NaB2F7 (C2, monoclinic)
functional: DFT-r2SCAN
shear modulus μ: 5.6 GPa
modulus of elasticity in tension: 13 GPa

Hg2Ti6B (P-3m1, trigonal)
functional: DFT-r2SCAN
largest site-resolved magnetic moment: 0.53 μB
volume magnetization μ_0M: 0.41 T
absolute DOS spin polarization at E_F: 58 %
energy advantage of parallel spin alignment over the best alternative arrangement: 10 meV per magnetic atom

LuSrO2Br (Cmcm, orthorhombic)
functional: DFT-PBE
magnetic moment: 0.00 μB per atom

U2O5 (C2/m, monoclinic)
functional: r2SCAN+U
volume: 13.4 Å³ per atom
experimental value: U2O5 (Pnma): volume 16.04 Å³/atom (diffraction)

Tl2GeS3 (P-1, triclinic)
functional: DFT-r2SCAN
ε_∞ (r2SCAN): 6.87

LiNiH2 (P4/mmm)
functional: DFT-r2SCAN
formation energy from the elements: -0.24 eV atom⁻¹

Pd2SeS3 (Cc)
functional: r2SCAN+rVV10
calculated bandgap energy: 0.96 eV

double perovskite InBiCs2Br6
functional: r2SCAN+rVV10
volume: 39.7 Å³ per atom

CoCuTlS2 (Cc, monoclinic)
functional: DFT-r2SCAN
largest site-resolved magnetic moment: 2.09 μB
volume magnetization μ_0M: 0.00 T
energy advantage of parallel spin alignment over the best alternative arrangement: -171 meV per magnetic atom

FeCu3Cl6 (R-3, rhombohedral)
functional: r2SCAN+rVV10
volume: 18.9 Å³ per atom

Na4BaP2 (R-3m)
functional: LAK
magnetic moment: 0.00 μB per atom

MnLiF4 (P2_1/c, monoclinic), element: Li
functional: r2SCAN+U
average Li binding energy: 5.79 eV atom⁻¹
average potential vs. Li metal for complete Li removal: 5.79 V
ΔV/V_0 on Li insertion (V_0 = volume of the Li-free host): 11.9 %
energy above competing phases after complete Li removal: 43 meV/atom
cathode specific energy vs. Li metal: 1125 Wh/kg

ZnLi2SiSe4 (Pna2_1, orthorhombic)
functional: HSEsol
volume: 22.2 Å³ per atom

LiCuAl2Se4 (I-4)
functional: DFT-HSE06
calculated bandgap energy: 3.05 eV

InLiSe2 (R-3m, rhombohedral)
functional: r2SCANh
magnetic moment: 0.00 μB per atom

MnVO5P (C2/c, monoclinic)
functional: a study of an altermagnet's splitting in HSE06 (with r2SCAN+U's k-mesh correction)
remark: from a coarse k-mesh
mean AM spin splitting at the HSE06 level: 0.075 eV

GdLaLiSbTe2 (Cmcm, orthorhombic)
functional: DFT-r2SCAN
density: 6.29 g cm⁻³
energy above the convex hull of competing phases: 72 meV/atom
E_coh per atom: 4.23 eV atom⁻¹

LuTaN (P4/nmm)
functional: DFT-r2SCAN
density: 13.32 g cm⁻³
energy above the convex hull of competing phases: 129 meV/atom
E_coh per atom: 6.94 eV atom⁻¹
DOS(E_F): 0.61 per eV per atom

BiLa3S6 (Pmn2_1, orthorhombic)
functional: r2SCAN+rVV10
volume: 24.6 Å³ per atom

Cu2Sr2O5 (Aem2, orthorhombic)
functional: DFT-r2SCAN
density: 5.61 g cm⁻³
E_coh per atom: 4.59 eV atom⁻¹
DOS(E_F): 0.395 per eV per atom

Mn7K6Sb3O18 (P-1, triclinic)
functional: r2SCAN+U
formation energy from the elements: -1.90 eV atom⁻¹

Mn3Cs2Te4 (Ibam, orthorhombic)
functional: DFT-r2SCAN
largest site-resolved magnetic moment: 4.35 μB
volume magnetization μ_0M: 0.00 T
energy advantage of parallel spin alignment over the best alternative arrangement: -189 meV per magnetic atom

β-Mo8O23, spin polarisation off
functional: r2SCAN+rVV10
B_0: 108 GPa

Mn3FeIr6 (Pmma)
functional: DFT-r2SCAN
magnetic moment: 0.00 μB per atom

K4As4O9 (Pm, monoclinic)
functional: DFT-r2SCAN
magnetic moment: 0.00 μB per atom

Mn4SiTe2 (I4/mmm)
functional: r2SCAN+rVV10
magnetic moment: 0.00 μB per atom

MnCr5As2 (P-4m2, tetragonal), spin polarisation off
functional: DFT-PBE
shear modulus μ: 112 GPa
modulus of elasticity in tension: 289 GPa

Li2BaAg2 (I4/mmm)
functional: r2SCAN+rVV10
magnetic moment: 0.00 μB per atom

RuCoSr2O6 (C2/m, monoclinic)
functional: DFT-r2SCAN
largest site-resolved magnetic moment: 2.83 μB
volume magnetization μ_0M: 0.00 T
energy advantage of parallel spin alignment over the best alternative arrangement: -62 meV per magnetic atom

GaPtHf (P6_3/mmc, hexagonal)
functional: DFT-r2SCAN
volume: 16.9 Å³ per atom

Sn3PtBa (I4mm, tetragonal)
functional: the RPA on formation and cohesion (on PBEsol's orbitals)
remark: from white Sn
formation energy in the random phase approximation: -0.76 eV atom⁻¹

TcMnO3 (C2/c, monoclinic)
functional: r2SCAN+U
volume: 12.1 Å³ per atom